(NH4)2C4O6N8·2H2O (P-1): theory against experiment

Volume
- calculated, r2SCAN+rVV10: 9.02 Å³/atom
- lab: 9.45 Å³/atom (173 K, diffraction)